First-principles data

Compound & Symmetry & System & Theory & Result & experiment \\
\hline
TiNi₄Ga & Cmmm & on the lattice of ScNi4Ga & HSEsol & DOS near EF (about ±0.2 eV) 0.546 states/eV per atom & - \\
ScHf4Ti & Amm2 & +2.4% biaxial strain in the (100) plane, other dimensions held & optB86b-vdW & DOS near EF (about ±0.2 eV) 0.810 states/eV per atom & - \\
Mg₃PtSi₃Ge₂ & P6̄2m & - & r2SCAN+rVV10 & DOS near EF (about ±0.2 eV) 0.283 states/eV per atom & - \\
TiMoSi₂C₄ & P3m1 & at 16 GPa & DFT (PBEsol) & DOS near EF (about ±0.2 eV) 0.266 states/eV per atom & - \\
AuCu2SbS4 & I-42m & -1% uniaxial strain along [001] & DFT (PBEsol) & DOS near EF (about ±0.2 eV) 0.237 states/eV per atom; ΔE vs. the undeformed cell 0.210 meV atom⁻¹; σ (uniaxial, tension positive) -0.376 GPa & - \\
Ga₄N₃As & P3m1 & -1.5% uniaxial strain along [1-100] & HSE06 hybrid DFT & DOS near EF (about ±0.2 eV) 0.042 states/eV per atom; ΔE vs. the undeformed cell 2.186 meV atom⁻¹; σ (uniaxial, tension positive) -3.410 GPa & - \\
Ta₃NbC₂N₂ & Pmm2 & - & DFT (PBEsol) & DOS near EF (about ±0.2 eV) 0.518 states/eV per atom; modulus of rigidity (Hill average) 198.3 GPa; polycrystalline Young's modulus (Hill) 495.1 GPa; Poisson's ratio νH in the Hill approximation 0.248; longitudinal sound velocity vl (polycrystalline) 6.738 km/s; polycrystalline shear wave velocity 3.901 km/s & - \\
nickel(II) telluride & R3̄m & +1% uniaxial strain along [1-100] & r2SCAN+D3(BJ) & DOS near EF (about ±0.2 eV) 0.660 states/eV per atom; average vF 5.162 10⁵ m/s; ΔE vs. the undeformed cell 0.495 meV atom⁻¹; σ (uniaxial, tension positive) 0.734 GPa & - \\
Sr2CuGe & R3m & - & DFT (PBEsol) & DOS near EF (about ±0.2 eV) 0.823 states/eV per atom; average vF 2.646 10⁵ m/s; modulus of rigidity (Hill average) 11.56 GPa; polycrystalline Young's modulus (Hill) 29.80 GPa; second-order elastic constant C11 62.93 GPa; second-order elastic constant C12 12.05 GPa & - \\
RuAl3 & P-3m1 & - & optB88-vdW & DOS near EF (about ±0.2 eV) 0.555 states/eV per atom & - \\
rock-salt zirconium nitride & Fm3̄m & +2.4% uniaxial strain along [001] & r2SCAN-L & DOS near EF (about ±0.2 eV) 0.351 states/eV per atom; average vF 9.576 10⁵ m/s; intraband plasma frequency ωp (isotropic average) 8.553 eV; bare in-plane plasma frequency ωp,ab 8.652 eV; Drude plasma energy ħω_p along the c axis 8.352 eV; mean ρ0 × λ over crystal directions 6.769 10⁻¹⁶ Ω m² & ZrN (Fm-3m): plasma energy = 8.08 eV (film, Drude-Lorentz fit to a published dielectric function), plasma energy = 7.35 eV (film, 295 K, Drude-Lorentz fit to published optical spectra) \\
trigonal BaSi2 & P-3m1 & - & r2SCAN meta-GGA & DOS near EF (about ±0.2 eV) 0.277 states/eV per atom; average vF 5.693 10⁵ m/s; modulus of rigidity (Hill average) 41.07 GPa; polycrystalline Young's modulus (Hill) 98.73 GPa; second-order elastic constant C11 120.2 GPa; second-order elastic constant C12 31.84 GPa & - \\